Calculated properties

- ordered K0.5Na3.5NiO3 [C2/m]: PBE+U enthalpy of formation -1.4 eV atom⁻¹
- ordered Hf0.25Ti0.75N [C2/m], -1% biaxial strain in the (100) plane: DFT (r2SCAN) atomic volume 10 Å³ per atom
- MoSSe, two-dimensional (2D) nanosheet, +2% biaxial strain in its plane: SevenNet-0 (machine-learned potential) strain energy 10.40 meV per atom, mean in-plane stress (σxx + σyy)/2 (negative in compression) 2.599 N/m
- 1T-titanium diselenide, at 2 GPa: DFT (PBE) density of states N(E) averaged over approximately EF ± 0.2 eV 0.309 states/eV per atom, average Fermi velocity 4.490 10⁵ m/s
- HfO2 [P42/nmc], at 4 GPa: DFT (PBEsol) (V − V0)/V0 -1.861 %
- NiAgLiTe2 [C2/m]: PET-OMat-S (machine-learned potential) atomic volume 26 Å³ per atom
- LaLuO3 (lanthanum lutetium oxide) [P3m1]: DFT (PBE) lowest optical-branch frequency at the BZ center (negative for an imaginary mode) 93.94 cm⁻¹, ⟨ε∞⟩ 4.498, isotropically averaged refractive index n(λ → ∞) 2.121, refractive index difference ne − no -0.043
- ReTiS2Se2 [P-6m2]: PBE+D3(BJ) enthalpy of formation -0.7 eV atom⁻¹
- RuFe [R-3m]: PET-OMat-S (machine-learned potential) (remark: not the ground state) enthalpy of formation 0.2 eV atom⁻¹
- PbSi5Ge6 [C2]: HSE06@PBE calculated minimum direct band gap 1.013 eV
- WZ indium phosphide, +1.5% uniaxial strain along [0001]: DFT (PBE) atomic volume 27 Å³ per atom [experiment: unstrained InP (F-43m): volume 25.27 Å³/atom (diffraction)]
- Al2GaNiY [Pnma]: DFT (PBE) total magnetic moment per atom 0.0 μ_B/atom